Formula & Space group & System & experiment & Theory & Remark & Result \\
\hline
VOs & Pm-3m & - & - & PBEsol+SOC & - & N(E) within ~0.2 eV of EF 1.344 states/eV per atom \\
TiCuAl4 & P3m1 & - & - & HSE06 & - & N(E) within ~0.2 eV of EF 0.510 states/eV per atom \\
YPt2Zn3 & Imm2 & - & - & LDA & - & N(E) within ~0.2 eV of EF 0.365 states/eV per atom \\
MoIr5 & Cmmm & at 12 gigapascals & - & AM05 & - & N(E) within ~0.2 eV of EF 0.709 states/eV per atom \\
ZrHfRu2 & P4/mmm & - & - & r2SCAN+SOC & - & N(E) within ~0.2 eV of EF 0.199 states/eV per atom; Fermi-surface average of vF 5.785 10⁵ m/s \\
Mg2TiGa & P4/mmm & - & - & r2SCAN+SOC & - & N(E) within ~0.2 eV of EF 0.542 states/eV per atom \\
YZn4Ag & F-43m & in the YPd4Ag lattice & - & vdW-DF3-opt1 & - & N(E) within ~0.2 eV of EF 0.515 states/eV per atom \\
NiAu2Zn & Fm-3m & - & - & optB88-vdW & - & N(E) within ~0.2 eV of EF 0.485 states/eV per atom; Fermi-surface average of vF 7.350 10⁵ m/s \\
Hf2ZrC2 & R-3m & - & - & optB88-vdW & - & N(E) within ~0.2 eV of EF 0.506 states/eV per atom \\
HfSc3Ni2 & Fmm2 & - & - & LDA & - & N(E) within ~0.2 eV of EF 1.638 states/eV per atom \\
Cu3Au-type Cu3Pt & - & - & - & rMS-RPBEl & - & N(E) within ~0.2 eV of EF 0.521 states/eV per atom; Fermi-surface average of vF 4.749 10⁵ m/s \\
NbRhCu & I4mm & - & - & PBEsol & - & N(E) within ~0.2 eV of EF 0.953 states/eV per atom; Fermi-surface average of vF 2.172 10⁵ m/s; free-carrier plasma energy averaged over all directions 3.559 eV; intraband plasma energy for polarisation parallel to the basal plane 3.718 eV; Drude plasma energy ħω_p along the c axis 3.219 eV; orientation-averaged ρλ product 12.46 10⁻¹⁶ Ω m² \\
Cu2Si & R-3m & - & - & AM05 & - & N(E) within ~0.2 eV of EF 0.257 states/eV per atom \\
AlZr & P-3m1 & - & - & LAK & - & N(E) within ~0.2 eV of EF 0.545 states/eV per atom; Fermi-surface average of vF 5.499 10⁵ m/s \\
WMo5 & C2/m & - & - & HSE06 & - & N(E) within ~0.2 eV of EF 0.422 states/eV per atom \\
Pt2AgAu & P2/m & (001) in-plane biaxial strain of +2% & - & r2SCAN+SOC & - & N(E) within ~0.2 eV of EF 0.513 states/eV per atom; Fermi-surface average of vF 5.404 10⁵ m/s; mean in-plane stress σ∥ (positive = tensile) 5.482 GPa \\
Mn3Co4Sn & I4/mmm & - & - & r2SCAN & - & N(E) within ~0.2 eV of EF 0.695 states/eV per atom; degree of spin polarisation around EF 64.96 %; maximum spin magnetic moment on a single atom 3.429 μ_B \\
VMnGa2 & F-43m & - & - & r2SCAN & doubtful: a missing or small moment may come from starting with too little spin, or none & N(E) within ~0.2 eV of EF 0.142 states/eV per atom \\
MgYPdRh & F-43m & - & - & SG4 & - & N(E) within ~0.2 eV of EF 0.485 states/eV per atom; Fermi-surface average of vF 4.528 10⁵ m/s; free-carrier plasma energy averaged over all directions 4.555 eV; orientation-averaged ρλ product 12.49 10⁻¹⁶ Ω m² \\
HfCu & P4/nmm & on the lattice of HfPd & - & HISS & - & N(E) within ~0.2 eV of EF 0.413 states/eV per atom; Fermi-surface average of vF 5.101 10⁵ m/s \\
Pb4SiGe3 & R3m & - & - & optB88-vdW & - & N(E) within ~0.2 eV of EF 0.421 states/eV per atom \\
TiMo2Ru3 & P4/mmm & in the TiTa2Ru3 lattice & - & r2SCAN & - & N(E) within ~0.2 eV of EF 1.144 states/eV per atom \\
IrNi & P4/mmm & - & - & r2SCAN+rVV10 & - & N(E) within ~0.2 eV of EF 1.061 states/eV per atom; Fermi-surface average of vF 4.072 10⁵ m/s; free-carrier plasma energy averaged over all directions 7.440 eV; intraband plasma energy for polarisation parallel to the basal plane 7.616 eV; Drude plasma energy ħω_p along the c axis 7.076 eV; orientation-averaged ρλ product 4.936 10⁻¹⁶ Ω m² \\
Co2FeSi & Fm-3m & uniaxial strain ∥ [001]: -2.4% & unstrained Co2FeSi (L2_1 full Heusler, Fm-3m): ordered moment 2.6 μB (for Fe, 300 K, XMCD at L2) & r2SCAN+SOC & - & N(E) within ~0.2 eV of EF 0.227 states/eV per atom; maximum spin magnetic moment on a single atom 3.082 μ_B; maximum on-site orbital magnetic moment (absolute value) 0.038 μ_B \\
Au7Sn & Fm-3m & - & - & HSE12s & - & N(E) within ~0.2 eV of EF 0.264 states/eV per atom \\
NiCu5Sn2 & Amm2 & in the AgCu5Sn2 lattice & - & r2SCAN & doubtful & N(E) within ~0.2 eV of EF 0.403 states/eV per atom \\
Nb4AsP3 & Pmm2 & (001) in-plane biaxial strain of -1.5% & - & PBEsol & - & N(E) within ~0.2 eV of EF 0.161 states/eV per atom; strain energy Es 8.676 meV per atom; mean in-plane stress σ∥ (positive = tensile) -5.751 GPa \\
Zn2CuAl & Cmmm & - & - & r2SCAN+SOC & - & N(E) within ~0.2 eV of EF 0.265 states/eV per atom; Fermi-surface average of vF 10.69 10⁵ m/s \\
LuSi & Cmcm & - & - & LDA & - & N(E) within ~0.2 eV of EF 0.453 states/eV per atom; Fermi-surface average of vF 4.988 10⁵ m/s \\
B1 TiC & - & uniaxial strain ∥ [110]: +1% & - & LDA & - & N(E) within ~0.2 eV of EF 0.149 states/eV per atom; strain energy Es 1.341 meV per atom; uniaxial stress σ (positive in tension) 4.489 GPa \\
Sn2CGe & P-4m2 & - & - & r2SCAN & - & N(E) within ~0.2 eV of EF 0.044 states/eV per atom \\
Mg2PtAg & P4/mmm & - & - & WC & - & N(E) within ~0.2 eV of EF 0.350 states/eV per atom; Fermi-surface average of vF 7.993 10⁵ m/s \\